formula & space group & case & functional & result & lab value \\
\hline
LiNO3 & R-3c, #167 & - & DFT (r2SCAN) & net magnetic moment μ 0.0 μ_B/atom & - \\
Tb2Mg7Ru & P4/mmm & - & DFT (PBEsol) & ΔE$_f$ -0.1 eV per atom & - \\
MnNiAs & P6$_3$mc & - & DFT (PBE) & theoretical density 7.15 g/cm^3; decomposition energy ΔE$_d$ (compound minus competing phases) 47 meV atom⁻¹; cohesive energy (E$_{coh}$) 4.07 eV per atom; density of states at the Fermi level 0.22 per eV per atom & - \\
LiPdPtAs & P4/nmm & - & DFT (PBE) & theoretical density 10.82 g/cm^3; decomposition energy ΔE$_d$ (compound minus competing phases) 80 meV atom⁻¹; cohesive energy (E$_{coh}$) 3.90 eV per atom; density of states at the Fermi level 0.47 per eV per atom & - \\
NiMnFeF6 & Cm & - & r2SCAN+U & ΔE$_f$ -2.6 eV per atom & - \\
thorianite (ThO$_2$) & - & - & hybrid DFT (HSE06) & calculated E$_g$ (direct) 6.21 eV & band gap = 5.75 eV \\
K$_3$P$_7$ & R3m & - & hybrid DFT (HSE06) & calculated E$_g$ (direct) 3.05 eV & - \\
Rb2Sr2Ir2O9 & P-3m1 & - & a learned potential, on a structure that the potential relaxed and DFT didn't & equilibrium volume V$_0$ from ML force field relaxation only (no DFT relaxation) 14.27 Å3/atom; MLFF formation energy E$_{form}$ of the MLFF-optimised structure without DFT re-optimisation -1.620 eV per atom; MLP-predicted formation energy with respect to competing phases for a structure relaxed by the MLP only, without DFT 25 meV atom⁻¹ & - \\
CsNa2Au3As2 & R-3m & - & r2SCAN+rVV10 & net magnetic moment μ 0.0 μ_B/atom & - \\
NaAlH$_4$ & Cmcm & - & GW (G0W0@r2SCAN) & calculated energy gap 4.9 eV & - \\
SrSeO3 & P21/m & - & AFQMC on cohesion (against r2SCAN) & AFQMC correction to the cohesive energy -0.02 eV per atom & - \\
KVMoO6 & P-1 & - & r2SCAN+rVV10 & theoretical density 3.64 g/cm^3; decomposition energy ΔE$_d$ (compound minus competing phases) 64 meV atom⁻¹; cohesive energy (E$_{coh}$) 5.53 eV per atom & - \\
Li$_7$Sn$_2$ & P$\bar{3}$m1 & - & DFT (r2SCAN) & calculated energy gap 0.0 eV & - \\
RhBi$_3$ & Pnma & - & r2SCAN+rVV10 & theoretical density 11.25 g/cm^3; decomposition energy ΔE$_d$ (compound minus competing phases) 41 meV atom⁻¹; cohesive energy (E$_{coh}$) 3.50 eV per atom; density of states at the Fermi level 0.53 per eV per atom & density = 11.34 g/cm³ (powder, 293 K, annealed at 250 C, immersion in CCl4) \\
Tl3Cu2Br5 & R32 & - & hybrid DFT (HSE06) & calculated E$_g$ (direct) 2.11 eV & - \\
UBC & Pnma & compare: structure & PBEsol against the same structure & relative energy ΔE$_{PBEsol}$ referenced to the lower-energy structure reported for the trial 21 meV atom⁻¹ & - \\
K$_2$PdAs$_2$ & Cmcm & temperature: 1200 & PET-MAD, by classical dynamics at 300 K & linear CTE at 300 K (MD, universal potential) 30.6 ppm/°C & - \\
ScZr$_3$Cl$_4$ & R$\bar{3}$m & - & r2SCAN+D4 & theoretical density 4.18 g/cm^3; decomposition energy ΔE$_d$ (compound minus competing phases) 15 meV atom⁻¹ & - \\
Cs$_2$HgPdBr$_6$ & I4/mmm & - & HSEsol & volume per atom 34 Å3/atom & - \\
BaCu$_2$ & P6/mmm & - & DFT (r2SCAN) & G 21 GPa; Young's modulus E 53 GPa & - \\
KTl5S3 & Cm & - & r2SCAN+rVV10 & calculated energy gap 1.3 eV & - \\
CaIr$_2$As$_2$ & P3$_2$21 & - & DFT (r2SCAN) & volume per atom 20 Å3/atom & - \\
clinopyroxene-type LiVO$_3$ & - & - & DD-r2SCANH & calculated energy gap 5.9 eV & band gap = 3.1 eV (powder, 295 K, diffuse reflectance) \\
K$_2$NiPdF$_6$ & Fm$\bar{3}$m & - & DFT (r2SCAN) & calculated E$_g$ (direct) 2.15 eV & - \\